Computed values

With MACE-MPA-0 (machine-learned potential), we obtain for CuCr2O4 in Fd-3m, No. 227 a V/N of 10.6 Å3/atom. Experimentally, CuCr2O4 (I41/amd) has a volume of 10.13 Å³/atom (295 K, diffraction).

With SevenNet-0 (machine-learned potential), we obtain for TiMoCN in Cm, No. 8 ((001)-plane biaxial strain: -3.6%) a V/N of 10.5 Å3/atom.

With MACE-MPA-0 (machine-learned potential), we obtain for Ge6SiO8 in P6_3mc, No. 186 a V/N of 16.1 Å3/atom.

Calculations on Ga3AlO6 in Cm, No. 8 ((010)-plane biaxial strain: -0.5%) with GGA-PBEsol yield a V/N of 10.2 Å3/atom.

With PET-MAD-S 1.6 (machine-learned potential), we obtain for Mg5ZnO6 in C2/m, No. 12 ((001)-plane biaxial strain: -3%) a V/N of 8.9 Å3/atom.

With DFT-LDA, we obtain for Pd2Ni2GeSi3 in Pm, No. 6 ((010)-plane biaxial strain: +0.75%) a V/N of 13.3 Å3/atom.

Calculations on In4Se3S in P3m1 (-2% biaxial strain in the (0001) plane) with PBE+D3(BJ) yield a V/N of 27.5 Å3/atom.

With PET-OMat-S (machine-learned potential), we obtain for Sr2TiNbO6 in P4/mmm a V/N of 13.0 Å3/atom.

With GGA-PBE, we obtain for NbP in I4_1md, No. 109 a V/N of 16.1 Å3/atom.

Calculations on Sn4SSe7 in Pm, No. 6 with PBE+D3(BJ) yield a V/N of 25.2 Å3/atom.

With GGA-PBEsol, we obtain for VNbO4 in Cmmm, No. 65 (under an applied pressure of 4 GPa) a V/N of 10.6 Å3/atom.

Calculations on L10 TiGa with GGA-PBEsol yield a V/N of 15.1 Å3/atom.

Calculations on TaSiC2 in R3m, No. 160 with RPBE yield a V/N of 12.6 Å3/atom.

Calculations on Ta4OsFe2Ir in R-3m, No. 166 (uniaxially strained by -2.4% along [0001]) with r²SCAN yield a V/N of 15.3 Å3/atom.

With r²SCAN, we obtain for wurtzite InSb in P63mc a V/N of 35.3 Å3/atom. Experiment gives InSb (F-43m) a volume of 33.98 Å³/atom (diffraction).

With GGA-PBE, we obtain for NbNi12Ga3 in P4/mmm, No. 123 a V/N of 11.7 Å3/atom.

Calculations on Co2Al13Cd in Amm2, No. 38 ((001)-plane biaxial strain: +0.5%) with GGA-PBE yield a V/N of 16.6 Å3/atom.

Calculations on GeBi4Te7 in P-3m1 with r2SCAN+rVV10 yield a V/N of 33.5 Å3/atom.

Calculations on RuRhCo8 in P3m1 (+1% uniaxial strain along [11-20]) with GGA-PBE yield a V/N of 11.7 Å3/atom.

With PET-OMat-S (machine-learned potential), we obtain for Rh5B4 in P6_3/mmc, No. 194 a V/N of 10.9 Å3/atom. Measurements on Rh5B4 (P63/mmc) find a volume of 10.72 Å³/atom (diffraction).

With PET-MAD-S 1.6 (machine-learned potential), we obtain for Cu3N in Pm-3m, No. 221 (uniaxially strained by -2.4% along [001]) a V/N of 13.2 Å3/atom. Experiment gives unstrained Cu3N (Pm-3m) a volume of 13.87 Å³/atom (diffraction).

Calculations on HfTiSi2 in Pmn21 (-0.75% biaxial strain in the (001) plane) with PET-OMAD-S (machine-learned potential) yield a V/N of 15.4 Å3/atom.

With MACE-MPA-0 (machine-learned potential), we obtain for HfTi2SiO8 in C2/m, No. 12 a V/N of 10.4 Å3/atom.

Calculations on rutile TiO2 in P42/mnm with DFT-LDA yield a V/N of 10.1 Å3/atom. Measurements on TiO2 (P42/mnm) find a volume of 10.41 Å³/atom (diffraction).

Calculations on Ge2Sb2Se5 in P-3m1, No. 164 with r2SCAN+rVV10 yield a V/N of 24.9 Å3/atom.

Calculations on Cd3HgZn2Se6 in P3m1, No. 156 with Stillinger-Weber (force field) yield a V/N of 26.0 Å3/atom.

Calculations on PdSeS in P2_1/c, No. 14 ((010)-plane biaxial strain: -2.4%) with GGA-PBEsol yield a V/N of 20.3 Å3/atom.

With GGA-PBE, we obtain for Ti2SiGe in Pmmm, No. 47 ((100)-plane biaxial strain: -2.4%) a V/N of 15.1 Å3/atom.

With PET-OMAD-S (machine-learned potential), we obtain for hexagonal Na3Sb in P63/mmc (at 2 GPa) a V/N of 26.5 Å3/atom. Measurements on Na3Sb (P63/mmc) at ambient pressure find a volume of 29.48 Å³/atom (diffraction).

With MACE-MPA-0 (machine-learned potential), we obtain for GaIn3As3Sb in Pmm2, No. 25 a V/N of 29.8 Å3/atom.

Calculations on hcp Cu with vdW-DF-cx yield a V/N of 11.5 Å3/atom. Experimentally, Cu (Fm-3m) has a volume of 11.81 Å³/atom (diffraction).

With PET-MAD-S 1.6 (machine-learned potential), we obtain for A-type La2O3 (uniaxially strained by -2% along [1-100]) a V/N of 16.3 Å3/atom. When unstrained La2O3 (Ia-3) is measured, the volume is 18.62 Å³/atom (diffraction).